Computed values

AsCl14Ge2Na (P-31c, No. 163) by vdW-DF-cx → E_f -1.00 eV/atom
C7V8 (Fm-3m, No. 225) by r²SCAN+rVV10 → E_f -0.59 eV/atom
SrOsO5 (P4/nmm) by r²SCAN+rVV10 → E_f -1.71 eV/atom
LuFe2SiC (Cmcm), no spin by r²SCAN → E_f -0.39 eV/atom
K6MgO4 (P63mc, No. 186) by r²SCAN → E_f -1.51 eV/atom
O4PPr (P21/c, No. 14) by r²SCAN → E_f -3.25 eV/atom; vs experimental value: formation enthalpy = -3.426 eV/atom (powder, 298 K, oxide melt solution calorimetry)
Fe2ScSi2 (I4/mmm, No. 139) by r²SCAN → E_f -0.54 eV/atom
Au2Ba (P6/mmm, No. 191) by r²SCAN+rVV10 → E_f -0.77 eV/atom
HLa2Pt6 (Fm-3m, No. 225), NM calculation by r²SCAN → E_f -0.77 eV/atom
PuNi (Cmcm) by r²SCAN → E_f -0.20 eV/atom
Ba4Sb2Te (I-42d, No. 122) by r²SCAN+rVV10 → E_f -1.58 eV/atom
I16Pb7Pt (P-1, No. 2) by rev-vdW-DF2 → E_f -0.54 eV/atom
O3Sc2 (R-3c, No. 167) by r²SCAN → E_f -3.82 eV/atom; vs experimental value: O3Sc2 (Ia-3): formation enthalpy = -1906.7 kJ/mol, or -3.9523 eV/atom (298 K)
DyPtSn (P-62m, No. 189) by r²SCAN → E_f -1.20 eV/atom
MgO9Sr3V2 (P-3m1, No. 164) by r²SCAN → E_f -3.01 eV/atom
BeCu2Se4Si (I-42m, No. 121) by r²SCAN → E_f -0.48 eV/atom
Cl6CuRhTl2 (I4/m, No. 87) by r²SCAN+rVV10 → E_f -1.00 eV/atom
Ba2Be12Hf5 (R-3m, No. 166) by r²SCAN → E_f -0.07 eV/atom
Mg3NiSi2 (Pmn21, No. 31) by r²SCAN → E_f -0.18 eV/atom
K2LuO4Y (P2/m, No. 10) by LDA → E_f -3.09 eV/atom
RhSn4 (P3121, No. 152) by r²SCAN → E_f -0.22 eV/atom
MoNa2O4 (I-42d, No. 122) by r²SCAN → E_f -2.19 eV/atom; vs experimental value: MoNa2O4 (II): formation enthalpy = -368 kcal/mol
RuS2Sr (R-3m, No. 166) by r²SCAN → E_f -1.24 eV/atom
Co4Ge3Zn5 (P4mm, No. 99) by r²SCAN → E_f 0.01 eV/atom